Computed values

formula & symmetry & method & log moment slope with log volume & hydrostatic bulk modulus [GPa] & observed \\
\hline
Ti$_{3}$CoIr$_{2}$Ga$_{2}$Al & No. 38 & DFT (r2SCAN) & 3.34 & 186 & - \\
Hf$_{2}$MoCo & No. 123 & DFT (r2SCAN) & 2.24 & 155 & - \\
La$_{6}$BiO$_{12}$ & No. 148 & DFT (r2SCAN) & 0.23 & 128 & - \\
La$_{4}$In$_{3}$Si & No. 25 & DFT (r2SCAN) & -0.16 & 52.6 & - \\
Fe$_{8}$As & No. 139 & DFT (r2SCAN) & 0.56 & 159 & - \\
Ag$_{2}$MnGaSe$_{4}$ & No. 82 & r²SCAN+rVV10 & 0.53 & 58.7 & - \\
Cr$_{2}$Ir$_{3}$Zn & No. 123 & DFT (r2SCAN) & 1.69 & 231 & - \\
V2Mn3CoGa2 & R3m & DFT (r2SCAN) & 1.22 & 110 & - \\
Ce$_{6}$Pd$_{6}$P$_{17}$ & No. 217 & DFT (r2SCAN) & 0.14 & 94.5 & - \\
YbCuGe & No. 194 & DFT (r2SCAN) & -0.98 & 60.1 & - \\
Ti$_{3}$VIn$_{2}$ & No. 164 & DFT (r2SCAN) & 4.11 & 95.7 & - \\
Sc3FeAl3Ge2 & P-62m & DFT (r2SCAN) & 2.98 & 103 & - \\
LiCe$_{2}$HO$_{3}$ & No. 71 & DFT (r2SCAN) & 0.16 & 129 & - \\
Ta$_{2}$CoIr$_{5}$ & No. 38 & DFT (r2SCAN) & 2.26 & 319 & - \\
Mg6CrS8 & Fm-3m & DFT (r2SCAN) & 0.66 & 70.5 & - \\
YFePdSi$_{2}$ & No. 119 & DFT (r2SCAN) & 1.50 & 126 & - \\
Fe$_{4}$AgAl$_{5}$ & No. 123 & DFT (r2SCAN) & 2.04 & 116 & - \\
V3InC2 & P63/mmc & DFT (r2SCAN) & 18.6 & 180 & - \\
Ti$_{3}$Nb$_{2}$ & No. 139 & DFT (r2SCAN) & 2.91 & 114 & Ti3Nb2 (alloy, Im-3m): bulk modulus = 127 GPa (ultrasonic pulse-echo) \\
NiRuSe$_{4}$ & No. 14 & DFT (r2SCAN) & 0.65 & 105 & - \\
hollandite-type RbCr$_{4}$O$_{8}$ & - & r²SCAN+U & 0.57 & 160 & - \\
Cs$_{2}$CoSiO$_{4}$ & No. 36 & r²SCAN+U & 0.01 & 37.8 & - \\
Y5Sn & Cmmm & DFT (r2SCAN) & 2.18 & 45.3 & - \\
Co$_{5}$Zn$_{4}$ & No. 139 & DFT (r2SCAN) & 0.54 & 147 & - \\
FeZn5 & Cmmm & DFT (r2SCAN) & 0.94 & 109 & - \\
V$_{4}$AuC$_{2}$As & No. 187 & DFT (r2SCAN) & 7.91 & 202 & - \\
BaIr$_{2}$Cu & No. 160 & DFT (r2SCAN) & 1.67 & 87.2 & - \\
La$_{2}$PtAl & No. 38 & DFT (r2SCAN) & 2.95 & 63.0 & - \\
Sc4Sb2N & I4/mmm & DFT (r2SCAN) & 6.01 & 90.6 & - \\
Ag$_{2}$ScTi$_{2}$S$_{6}$ & No. 162 & DFT (r2SCAN) & 1.86 & 66.6 & - \\
AlCr$_{3}$VSe$_{8}$ & No. 160 & DFT (r2SCAN) & 0.39 & 58.8 & - \\
EuMgPd & No. 62 & DFT (r2SCAN) & 0.02 & 52.9 & - \\